Q: What does vdW-DF-C09 give for Ag4CuAl5 (P-6m2)?
A: The volume is 15.9 Å³/atom.

Task: estimate the DFT (LDA) result for tetragonal Co$_3$NiSi$_2$ (cobalt nickel silicide) (P$\bar{4}$m2).
Answer: calculated band gap 0.00 eV

Q: What does DFT-PBEsol give for monoclinic SrGa$_2$O$_4$ (strontium gallium oxide) (P2$_1$)?
A: The calculated smallest direct gap is 3.047 eV.

Q: What does DFT-PBEsol give for cubic Ce$_3$AlN (cerium aluminum nitride) (Pm$\bar{3}$m)?
A: The volume is 22.0 Å³/atom.

Task: estimate the DFT-PBEsol result for rhombohedral ordered InP$_{0.5}$Sb$_{0.5}$ (R3m) (keeping the In$_2$AsSb lattice).
Answer: lowest optical phonon at the zone centre (negative if imaginary) 30.59 cm⁻¹

Task: estimate the DFT-PBEsol result for rhombohedral Pb$_4$CdSTe$_4$ (R$\bar{3}$m).
Answer: calculated band gap 0.39 eV

Q: What does HISS give for orthorhombic BiNbO$_4$ (bismuth niobium oxide) (Cmc2$_1$) (+2.25% [010] uniaxial strain, lateral dimensions fixed)?
A: The calculated band gap is 4.30 eV.
Measurements on unstrained BiNbO4 (Pnna) find a band gap of 3.08 eV (powder, diffuse reflectance).

Task: estimate the DFT (r2SCAN) result for MgYPdGa (F-43m).
Answer: density 6.163 g/cm³, mean distance to the nearest neighbour 2.936 Å, lattice constant a 6.781 Å and mean distance from the Pd site to its 8 nearest neighbours 2.936 Å

Q: What does HSEsol+SOC give for rhombohedral Cd$_7$S$_2$Se$_3$Te$_2$ (R3m)?
A: The calculated smallest direct gap is 0.363 eV.

Task: estimate the DFT-PBEsol result for orthorhombic ordered Mg$_{0.6}$Zn$_{0.2}$Cd$_{0.2}$ (Imm2) (at a pressure of 1.5 GPa).
Answer: calculated band gap 0.00 eV

Task: estimate the DFT-PBEsol result for HfBC (P63/mmc).
Answer: phonon-limited resistivity at 300 K 20.7 μΩ cm

Task: estimate the DFT-PBEsol result for GaAlB2N4 (Amm2) (remark: without LO-TO splitting).
Answer: highest zone-center phonon frequency 938 cm-1

Task: estimate the DFT-PBEsol result for tetragonal Ag2ScGaSe4 (I-4).
Answer: formation energy -0.66 eV/atom

Task: estimate the DFT (r2SCAN) result for orthorhombic Ti$_3$NbC$_3$N (Amm2).
Answer: formation energy -1.20 eV/atom

Q: What does r2SCAN+D3(BJ)-ATM give for trigonal LaHfNbO$_6$ (lanthanum hafnium niobium oxide) (P$\bar{3}$1c) (under biaxial strain of -0.5% in the (0001) plane)?
A: The volume is 14.2 Å³/atom.

Task: estimate the DFT (LDA) result for Ni4Ag (C2/m).
Answer: density of states within about 0.4 eV of the Fermi level 1.481 states/eV per atom, spin polarisation near the Fermi level -55.79 % and largest spin moment on one atom 0.618 μB

Task: estimate the HISS result for trigonal intermetallic Rh$_3$NiGa$_2$ (P$\bar{3}$m1) (+2.25% shear, axes [0001] and [11$\bar{2}$0]).
Answer: density of states within about 0.2 eV of the Fermi level 0.162 states/eV per atom, spin polarisation near the Fermi level -17.12 %, largest spin moment on one atom 1.481 μB, energy relative to the unstrained cell 2.057 meV/atom and shear stress 2.267 GPa

Q: What does r2SCAN+D3(BJ) give for trigonal ordered ZrSSe$_{0.5}$Te$_{0.5}$ (P3m1)?
A: The volume is 25.3 Å³/atom.

Q: What does TM give for orthorhombic intermetallic VRh (Cmmm) (under biaxial strain of +4.5% in the (100) plane)?
A: The density of states within about 0.2 eV of the Fermi level is 0.712 states/eV per atom, the mean Fermi velocity is 2.563 10⁵ m/s, the energy relative to the unstrained cell is 53.76 meV/atom and the mean in-plane stress, positive in tension is 14.26 GPa.

Q: What does PET-MAD-S 1.6+D3(BJ) (machine-learned potential) give for tetragonal ZnGa$_2$GeN$_4$ (I$\bar{4}$2m) (under biaxial strain of +3% in the (001) plane)?
A: The mean lattice thermal conductivity at 300 K is 72.54 W/(m K), the lattice thermal conductivity across the c axis at 300 K is 73.28 W/(m K), the lattice thermal conductivity along the c axis at 300 K is 71.06 W/(m K) and the mean lattice thermal conductivity at 300 K with a single isotope of each element is 79.53 W/(m K).

Task: estimate the DFT-PBEsol result for tetragonal intermetallic AlZr$_3$Ti$_2$ (P4/mmm).
Answer: resistivity times mean free path, ρλ (in the basal plane) 7.505 10⁻¹⁶ Ω m², resistivity times mean free path, ρλ (along c) 17.75 10⁻¹⁶ Ω m², Poisson's ratio (Hill average) 0.334, longitudinal speed of sound in a polycrystal 5.264 km/s, transverse speed of sound in a polycrystal 2.631 km/s and elastic Debye temperature 327.4 K

Q: What does DFT (r2SCAN) give for cubic MgY$_3$S (magnesium yttrium sulfide) (Pm$\bar{3}$m)?
A: The density is 3.740 g/cm³, the mean distance to the nearest neighbour is 2.834 Å, the lattice constant a is 5.235 Å and the mean distance from the S site to its 6 nearest neighbours is 2.617 Å.

Task: estimate the hybrid DFT (HSE06) result for LiInS2 (R-3m).
Answer: calculated band gap 2.67 eV
Experimentally, LiInS2 (Pna21) has a band gap of 3.57 eV (298 K).

Q: What does HSE12s give for orthorhombic ordered NbAs$_{0.125}$P$_{0.875}$ (Cmm2) ((010) plane strained biaxially by +1.6%, remaining dimensions unchanged)?
A: The density of states within about 0.4 eV of the Fermi level is 0.153 states/eV per atom, the energy relative to the unstrained cell is 11.30 meV/atom and the mean in-plane stress, positive in tension is 6.907 GPa.

Task: estimate the MACE-MPA-0 (machine-learned potential) result for tetragonal BaLaCuSe$_4$ (barium lanthanum copper selenide) (I4mm).
Answer: formation energy -1.35 eV/atom

Q: What does hybrid DFT (HSE06) give for tetragonal TaTi$_3$CN$_3$ (P4mm)?
A: The formation energy is -1.47 eV/atom.

Task: estimate the CHGNet 0.3.0 (machine-learned potential) result for χ-WCo$_3$ (under biaxial strain of -3% in the (10$\bar{1}$0) plane).
Answer: lowest optical phonon at the zone centre (negative if imaginary) 76.69 cm⁻¹

Q: What does hybrid DFT (HSE06) give for orthorhombic LiCd$_2$InTe$_2$Se$_2$ (Fmm2)?
A: The highest zone-centre vibration of the computed cell is 306.2 cm⁻¹ and the energy of mixing from LiCd2InTe4 and LiCd2InSe4 in the I-42m structure is 12.48 meV/atom.

Q: What does mBEEF give for Pt2NiSi6 (P-3m1)?
A: The volume is 14.8 Å³/atom.

Q: What does MS1 give for tetragonal Sc$_2$TiAlC (scandium titanium aluminum carbide) (P4/mmm)?
A: The density of states within about 0.2 eV of the Fermi level is 0.480 states/eV per atom.

Task: estimate the r2SCAN+SOC result for LaCuGa2 (R-3m) (on the lattice of LaAuGa2).
Answer: density of states within about 0.2 eV of the Fermi level 0.432 states/eV per atom and mean Fermi velocity 5.596 10⁵ m/s

Q: What does DFT (r2SCAN) give for CaZn5O6 (P31m)?
A: The density is 5.095 g/cm³, the mean distance to the nearest neighbour is 1.983 Å, the lattice constant a is 5.762 Å, the lattice constant c is 5.248 Å and the mean distance from the Ca site to its 4 nearest neighbours is 2.236 Å.